C16H22N2O4S (P1): calculated and measured properties

Volume. Calculations give 9.221 Å³/atom with rVV10 and 9.09 Å³/atom with r²SCAN+rVV10. In the lab it is 9.77 Å³/atom (173 K, diffraction).